Simulation summary

[DFT-r2SCAN] RbCaAs in P-6m2: volume = 38.9 Å³ per atom
[r2SCANh] Ra3TeF4 in P4/mmm: volume = 26.4 Å³ per atom
[DFT-r2SCAN] lithium orthogermanate (Li4GeO4) in P-421c: volume = 9.2 Å³ per atom; vs experimental value: Li4GeO4 (Cmcm): volume = 9.60 Å³/atom (diffraction)
[DFT-r2SCAN] Ti3Ge in Cmcm: volume = 16.0 Å³ per atom
[DFT-r2SCAN] NaCu4As2 in P-3m1: volume = 16.9 Å³ per atom
[r2SCAN+rVV10] AuTe2Br in Cmcm: volume = 28.8 Å³ per atom
[DFT-r2SCAN] LuBeSn in P63/mmc: volume = 19.9 Å³ per atom
[HSEsol] RbPd2S2 in P-6m2: volume = 24.4 Å³ per atom
[r2SCAN+rVV10] B2Se3Cl3 in P6/m: volume = 28.9 Å³ per atom
[r2SCAN+rVV10] CoTeO4 in Pnc2: volume = 10.9 Å³ per atom
[r2SCAN+rVV10] Hg3CrSe2F6 in P-3m1: volume = 18.4 Å³ per atom
[r2SCAN+U] Ba3NiO4 in R3c: volume = 18.5 Å³ per atom
[DFT-r2SCAN] Os2ZrSn in Fm-3m: volume = 17.0 Å³ per atom
[HSEsol] Na3Bi2(PO4)3 in P63/m: volume = 13.5 Å³ per atom
[r2SCAN+rVV10] molybdenum trioxide (MoO3) in Cmcm, no spin: volume = 14.1 Å³ per atom; vs experimental value: MoO3 (Pnma): volume = 12.69 Å³/atom (diffraction)
[r2SCAN+D4] hexagonal GaTe in P63/mmc: volume = 30.7 Å³ per atom; vs experimental value: GaTe (C2/m): volume = 29.94 Å³/atom (diffraction)
[DFT-r2SCAN] lanthanum cobaltite (LaCoO3) in Pnma: volume = 11.4 Å³ per atom; vs experimental value: LaCoO3 (Pm-3m): volume = 11.15 Å³/atom (diffraction)
[DFT-r2SCAN] MnFeBO4 in Pnma: volume = 9.4 Å³ per atom
[DFT-r2SCAN] ZrFe6Ga6 in Immm: volume = 13.9 Å³ per atom
[DFT-r2SCAN] Th2Bi in P4/nmm: volume = 32.5 Å³ per atom
[r2SCAN+rVV10] CaOs2P2 in I4/mmm: volume = 16.0 Å³ per atom
[DFT-r2SCAN] MnCo2B2 in Cmmm, no spin: volume = 8.3 Å³ per atom
[r2SCAN+rVV10] HgCdTe2 in R3m: volume = 34.7 Å³ per atom
[DFT-r2SCAN] AgYS2 in R-3m: volume = 21.4 Å³ per atom
[DFT-r2SCAN] LiTaN2 in Pnma: volume = 10.1 Å³ per atom
[r2SCAN+D4] PCl9 in P4/nmm: volume = 29.2 Å³ per atom
[r2SCAN+rVV10] CsRbS3 in Cmc21: volume = 31.3 Å³ per atom
[DFT-r2SCAN] Mn4GeSb3 in P63/mmc: volume = 20.5 Å³ per atom
[DFT-PBE] strontium orthotellurate (Sr3TeO6) in P21/c: volume = 15.3 Å³ per atom; vs experimental value: Sr3TeO6 (P-1): volume = 14.36 Å³/atom (296 K, diffraction)
[r2SCAN+U] K3CoF6 in P21/c: volume = 15.5 Å³ per atom
[DFT-HSE06] cupric oxide (CuO) in I4/mmm: volume = 10.8 Å³ per atom; vs experimental value: CuO (C2/c): volume = 10.13 Å³/atom (diffraction)
[DFT-r2SCAN] LaIr3PtBe4 in I4mm: volume = 14.1 Å³ per atom